{"compound": "Ba1 Ca1 N4", "space_group": "C2", "system": "+1.5% [001]/[010] shear strain", "method": "PBEsol", "density of states within about 0.2 eV of the Fermi level [states/eV per atom]": 0.432, "energy relative to the unstrained cell [meV/atom]": 0.399, "shear stress [GPa]": 0.558}
{"compound": "Ag1 Ir2 Ru4", "space_group": "Imm2", "system": "at a pressure of 2 GPa", "method": "PBEsol", "density of states within about 0.2 eV of the Fermi level [states/eV per atom]": 0.955}
{"compound": "Ag2 Co2 Rh3", "space_group": "Cm", "system": "same cell size and shape as Co2Ag2Cu3", "method": "PBEsol", "density of states within about 0.2 eV of the Fermi level [states/eV per atom]": 1.178, "spin polarisation near the Fermi level [%]": -10.88, "largest spin moment on one atom [μB]": 1.694}
{"compound": "Cr1 Hf2 N4 Ti1", "space_group": "Pmm2", "system": "ε_biax = +1.6% in the (100) plane", "method": "PBEsol", "density of states within about 0.2 eV of the Fermi level [states/eV per atom]": 0.388, "spin polarisation near the Fermi level [%]": -1.79, "largest spin moment on one atom [μB]": 2.191, "energy relative to the unstrained cell [meV/atom]": 8.292, "mean in-plane stress, positive in tension [GPa]": 8.395}
{"compound": "Ni3Cu2Zn3", "space_group": "Immm", "method": "vdW-DF3-opt1", "density of states within about 0.2 eV of the Fermi level [states/eV per atom]": 0.389}
{"compound": "Sr2CuWO6", "space_group": "I4/m", "method": "LDA", "density of states within about 0.2 eV of the Fermi level [states/eV per atom]": 0.304}
{"compound": "CoNi3", "space_group": "I4/mmm", "method": "HISS", "density of states within about 0.2 eV of the Fermi level [states/eV per atom]": 0.368, "spin polarisation near the Fermi level [%]": -46.12, "largest spin moment on one atom [μB]": 2.249, "lab value": "CoNi3 (Fm-3m): ordered moment 1.9 μB (for Co, neutron diffraction)"}
{"compound": "P1 Sb2 Y3", "space_group": "P-3m1", "system": "ε_biax = +1.5% in the (0001) plane", "method": "LDA", "density of states within about 0.2 eV of the Fermi level [states/eV per atom]": 0.165}
{"compound": "N1 Rh1 Sr2 Zn1", "space_group": "P4/mmm", "method": "vdW-DF-cx", "density of states within about 0.2 eV of the Fermi level [states/eV per atom]": 0.432}
{"compound": "Al2 Ge2 Sr3", "space_group": "Immm", "system": "ε_biax = -2.25% in the (100) plane", "method": "OFR2", "density of states within about 0.2 eV of the Fermi level [states/eV per atom]": 0.288}
{"compound": "Ag3 Pd1", "space_group": "P6_3/mmc", "method": "r²SCAN", "density of states within about 0.2 eV of the Fermi level [states/eV per atom]": 0.275}
{"compound": "La1 Ni4 Sb2", "space_group": "R-3m", "method": "r²SCAN", "density of states within about 0.2 eV of the Fermi level [states/eV per atom]": 0.691}
{"compound": "Pt4NiHg", "space_group": "P4/mmm", "system": "on the lattice of Pt4NiZn", "method": "HSE06", "density of states within about 0.2 eV of the Fermi level [states/eV per atom]": 0.351, "spin polarisation near the Fermi level [%]": -18.16, "largest spin moment on one atom [μB]": 1.209}
{"compound": "Co5 Ta4 Ti1", "space_group": "P4/mmm", "method": "HSE06", "density of states within about 0.2 eV of the Fermi level [states/eV per atom]": 0.552}
{"compound": "Hf2 O3", "space_group": "C2/m", "system": "under uniaxial strain of +1.5% in the [010] direction", "method": "HSE06", "density of states within about 0.2 eV of the Fermi level [states/eV per atom]": 0.282}
{"compound": "Fe1 Pd1 Pt1 Te6", "space_group": "P312", "method": "MS-B86bl", "density of states within about 0.2 eV of the Fermi level [states/eV per atom]": 0.538, "largest spin moment on one atom [μB]": 0.017}
{"compound": "As2 La4 Sb1 Te1", "space_group": "P2/m", "method": "HSE06", "density of states within about 0.2 eV of the Fermi level [states/eV per atom]": 0.264, "shear modulus (Hill average) [GPa]": 38.49, "Young's modulus (Hill average) [GPa]": 96.27, "Poisson's ratio (Hill average)": 0.251, "longitudinal speed of sound in a polycrystal [km/s]": 4.303, "transverse speed of sound in a polycrystal [km/s]": 2.482}
{"compound": "Cs2 F5 Nb1 O1 Rb1", "space_group": "I4mm", "system": "ε_biax = +2% in the (100) plane", "method": "TM", "density of states within about 0.2 eV of the Fermi level [states/eV per atom]": 0.550}
{"compound": "MoReS4", "system": "sheet, +1.5% biaxial strain in its plane", "method": "r²SCAN", "density of states within about 0.2 eV of the Fermi level [states/eV per atom]": 0.482, "energy relative to the unstrained cell [meV/atom]": 1.497, "mean in-plane stress, positive in tension [N/m]": 0.830}
{"compound": "Co1 Cu3 Ni4", "space_group": "Cmmm", "system": "same cell size and shape as CoNi4Ag3", "method": "HISS", "density of states within about 0.2 eV of the Fermi level [states/eV per atom]": 0.294, "spin polarisation near the Fermi level [%]": -8.65, "largest spin moment on one atom [μB]": 2.045}
{"compound": "rock-salt YAs", "space_group": "Fm-3m", "system": "same cell size and shape as NpAs", "method": "PBEsol+SOC", "density of states within about 0.2 eV of the Fermi level [states/eV per atom]": 0.119}
{"compound": "Co4 La2 Mg1 Zn1", "space_group": "Amm2", "system": "same cell size and shape as Sc2Co4MgZn", "method": "r²SCAN", "density of states within about 0.2 eV of the Fermi level [states/eV per atom]": 0.434}
{"compound": "Co1 Ru5 Ta2", "space_group": "P4/mmm", "method": "r²SCAN", "density of states within about 0.2 eV of the Fermi level [states/eV per atom]": 1.083}
{"compound": "TiCo2Sn", "space_group": "P4/mmm", "system": "+1% biaxial strain in the (001) plane, other dimensions held", "method": "PBEsol", "density of states within about 0.2 eV of the Fermi level [states/eV per atom]": 0.749, "mean Fermi velocity [10⁵ m/s]": 1.933, "spin polarisation near the Fermi level [%]": -33.42, "largest spin moment on one atom [μB]": 0.795, "energy relative to the unstrained cell [meV/atom]": 3.243, "mean in-plane stress, positive in tension [GPa]": 3.600, "lab value": "unstrained TiCo2Sn (Fm-3m): ordered moment 1.03 μB (for Co, Moment per Co)"}